Simulation summary

At the r²SCAN+rVV10 level, Ba2ScBi6 (Fm-3m, #225) shows a maximum on-site magnetic moment of 0.23 μ_B, a μ0M of 0.02 T, a magnitude of the spin polarisation P at the Fermi energy of 5 % and an E(lowest non-FM order) − E(FM) of 9 meV per magnetic atom.
At the r2SCAN meta-GGA level, Li4IrO5 (I4/m) shows a maximum on-site magnetic moment of 1.01 μ_B, a μ0M of 0.00 T and an E(lowest non-FM order) − E(FM) of -122 meV per magnetic atom.
At the r2SCAN meta-GGA level, LiMn8Ge3 (Immm, #71) shows a maximum on-site magnetic moment of 3.58 μ_B, a μ0M of 0.69 T, a magnitude of the spin polarisation P at the Fermi energy of 46 % and an E(lowest non-FM order) − E(FM) of -117 meV per magnetic atom.
At the r²SCAN+U level, CrOF (P42/m, #84) shows a maximum on-site magnetic moment of 2.41 μ_B, a μ0M of 1.10 T and an E(lowest non-FM order) − E(FM) of 1 meV per magnetic atom.
In experiments on Ni2Mo3O8 (P63mc), the ordered moment is 1.47 μB (hexagonal, polar honeycomb M2Mo3O8 type, single crystal, for Ni, 2 K, single-crystal neutron diffraction). According to r²SCAN+U, Ni2Mo3O8 (P63mc, #186) has a maximum on-site magnetic moment of 1.70 μ_B, a μ0M of 0.00 T and an E(lowest non-FM order) − E(FM) of -1 meV per magnetic atom.
According to r2SCAN meta-GGA, Mg2Zr (I4/mmm, #139) (remark: the magnetic order is undecided) has a maximum on-site magnetic moment of 0.56 μ_B and a magnitude of the spin polarisation P at the Fermi energy of 0.0 %.
At the r2SCAN meta-GGA level, CaCo2Zn2 (I4/mmm, #139) shows a maximum on-site magnetic moment of 1.59 μ_B, a μ0M of 0.00 T, a magnitude of the spin polarisation P at the Fermi energy of 0.0 % and an E(lowest non-FM order) − E(FM) of -10.6 meV per magnetic atom.
At the r²SCAN+U level, La4Co2O9 (P2, #3) shows a maximum on-site magnetic moment of 2.93 μ_B, a μ0M of 0.00 T and an E(lowest non-FM order) − E(FM) of -19 meV per magnetic atom.
According to r2SCAN meta-GGA, Co5Mn3Te8 (P-4m2, #115) has a maximum on-site magnetic moment of 4.32 μ_B, a μ0M of 0.00 T and an E(lowest non-FM order) − E(FM) of -160 meV per magnetic atom.
At the r²SCAN+rVV10 level, CoMnS2 (Pmc21, #26) shows a maximum on-site magnetic moment of 4.06 μ_B, a μ0M of 0.30 T and an E(lowest non-FM order) − E(FM) of -238 meV per magnetic atom.
According to r2SCAN meta-GGA, CaUH5 (P4/mmm, #123) (remark: the magnetic order is undecided) has a maximum on-site magnetic moment of 2.21 μ_B, a μ0M of 0.45 T, a magnitude of the spin polarisation P at the Fermi energy of 90 % and an E(lowest non-FM order) − E(FM) of 1 meV per magnetic atom.
According to DFT (PBE), Li2Eu2Te3 (R-3m, #166) has a maximum on-site magnetic moment of 6.87 μ_B, a μ0M of 0.78 T, a magnitude of the spin polarisation P at the Fermi energy of 100 % and an E(lowest non-FM order) − E(FM) of 0.0 meV per magnetic atom.